Simulation summary

AuInSe2 (I4/mcm) was studied in PET-OMAD-S (machine-learned potential), where its V/N equals 21.7 Å³ per atom. gamma-GaSe was studied in r2SCAN+D3(BJ), where its V/N equals 24.5 Å³ per atom. When GaSe (P63/mmc) is measured, the volume is 24.24 Å³/atom (diffraction).